Calculated properties

At the r²SCAN+D3(BJ)-ATM level, monoclinic Ba2Cu2STeSe (Cm, No. 8) (under biaxial strain of +2% in the (001) plane) shows a volume of 26 Å³ per atom. At the Stillinger-Weber (force field) level, orthorhombic Cd3Zn2Te5 (Imm2, No. 44) shows a bulk modulus of 48 GPa. According to GGA-PBEsol, rhombohedral In5Ga2P3Bi4 (R3m, No. 160) has a bulk modulus of 44 GPa. According to r²SCAN, tetragonal Hf4Fe (I4/m, No. 87) (pressurized to 6 GPa) has a lattice constant a of 7.639 Å, a lattice constant c of 3.203 Å, a density of 13.68 g/cm³ and a mean distance to the nearest neighbour of 2.696 Å. According to PET-OMat-S (machine-learned potential), zinc-blende CdSe (F-43m) (-3% biaxial strain in the (110) plane) has an energy relative to the unstrained cell of 12.26 meV/atom and a mean in-plane stress, positive in tension of -2.202 GPa. According to GGA-PBEsol, rhombohedral CdSnAsSb (R3m, No. 160) (remark: metallic, and in good metals electrons carry most of the heat; the lattice part leaves out scattering by electrons, so may be too high) has a lowest optical phonon at the zone centre (negative if imaginary) of 35.17 cm⁻¹, a mean lattice thermal conductivity at 300 K of 5.682 W/(m K), a lattice thermal conductivity across the c axis at 300 K of 6.808 W/(m K), a lattice thermal conductivity along the c axis at 300 K of 3.430 W/(m K) and a mean lattice thermal conductivity at 300 K with a single isotope of each element of 5.763 W/(m K). According to GGA-PBEsol, orthorhombic MnPSe (Pmn2_1, No. 31) (remark: without LO-TO splitting) has a highest zone-center phonon of 433 cm⁻¹. According to r²SCAN, rhombohedral Ca2AuO2Br (R-3m, No. 166) has a formation energy of -2.3 eV per atom. At the SCAN level, MgZn2O3 (I-4m2) (+2% biaxial strain in the (001) plane, other dimensions held) shows a computed smallest direct gap of 1.816 eV. Experiment gives MgZn2O3 (alloy, P63mc) a band gap of 3.99 eV (film, optical transmission). According to WC, cubic MgTiPtZn (F-43m, No. 216) has a density of states within about 0.2 eV of the Fermi level of 0.494 states/eV per atom and a mean Fermi velocity of 2.924 10⁵ m/s. At the GGA-PBEsol level, monoclinic BiAlPAs (Cc, No. 9) shows a formation energy of -0.1 eV per atom. According to PBEsol+D3, orthorhombic sodium nitrite (Amm2, No. 38) has a volume of 13 Å³ per atom. In experiments on NaNO2 (Imm2), the volume is 13.92 Å³/atom (diffraction). At the r²SCAN level, rhombohedral CsNa2LaCl6 (R3, No. 146) (remark: without LO-TO splitting) shows a highest zone-center phonon of 247 cm⁻¹. At the GGA-PBEsol level, trigonal Pt3Cd2Cu (P-3m1, No. 164) shows a phonon-limited resistivity at 300 K of 7 μΩ cm. According to HSE06+BSE, rhombohedral AgTaCl6 (R-3, No. 148) (under biaxial strain of +1.5% in the (0001) plane) has a binding energy of the lowest direct exciton of 0.895 eV and an energy of the lowest bright exciton of 2.715 eV. According to r²SCAN, wurtz-stannite copper zinc silicon sulfide (under biaxial strain of -0.75% in the (001) plane) has a longest distance from Cu to its first shell of neighbours of 2.294 Å and a strain normal to the (001) plane of 0.439 %. According to GGA-PBEsol, Ti4Ta4SiGe3 (Amm2) (+1.2% biaxial strain in the (100) plane) (remark: without LO-TO splitting) has a highest zone-center phonon of 355 cm⁻¹. According to DFT-LDA, tetragonal WZrTa2Ge2 (I4mm, No. 107) has a density of states within about 0.2 eV of the Fermi level of 0.581 states/eV per atom. According to GGA-PBEsol, TiGeO4 (I-4m2) (+2.4% biaxial strain in the (001) plane) has a lattice constant a of 3.790 Å, a lattice constant c of 9.436 Å, a density of 4.520 g/cm³, a mean distance to the nearest neighbour of 1.908 Å, a shortest distance from Ti to its first shell of neighbours of 1.956 Å and a longest distance from Ti to its first shell of neighbours of 1.976 Å. According to GGA-PBEsol, rhombohedral NiSnF6 (R-3, No. 148) (uniaxial strain ∥ [0001]: -3%, transverse dimensions constant) has a lowest optical phonon at the zone centre (negative if imaginary) of 138.2 cm⁻¹. At the HISS level, K2GaF5 (P4/mmm) shows a computed band gap of 9.2 eV. At the PBE0-1/3 level, tetragonal CdGa2GeAs4 (I-42m, No. 121) (lattice parameters set to CdGa2SnAs4 values) shows a computed smallest direct gap of 1.526 eV. According to HISS, tetragonal Sr5CaMg2Ag4 (I4/mmm, No. 139) has a computed band gap of 0.0 eV. At the PBEsol+D3(BJ) level, trigonal CaBeAsH (P3m1, No. 156) shows a volume of 14 Å³ per atom. At the DFT-LDA level, tetragonal Ca2InSn (P4/mmm, No. 123) shows a volume of 26 Å³ per atom. At the r²SCAN level, trigonal CaBe2P2 (P-3m1, No. 164) shows a volume of 16 Å³ per atom. At the MACE-MPA-0 (machine-learned potential) level, tetragonal YZrO2 (P4/mmm, No. 123) shows an elastic constant C44 of 15.08 GPa and a Poisson's ratio (Hill average) of 0.424. According to r²SCAN, SrInAlTeSe3 (Aem2) has a volume of 31 Å³ per atom. At the r²SCAN+D3(BJ) level, triclinic NBrCl (P-1, No. 2) (under biaxial strain of +1.6% in the (100) plane) shows a volume of 28 Å³ per atom. According to WC, orthorhombic Ti6Cd2Cu (Fmmm, No. 69) has a density of states within about 0.2 eV of the Fermi level of 0.841 states/eV per atom. According to r²SCAN, Hf2Mn3Ga (R-3m) (-0.5% biaxial strain in the (0001) plane) (remark: without LO-TO splitting) has a highest zone-center phonon of 349 cm⁻¹. According to vdW-DF, tetragonal Sc4PtIr3 (I4/mmm, No. 139) has a computed band gap of 0.0 eV.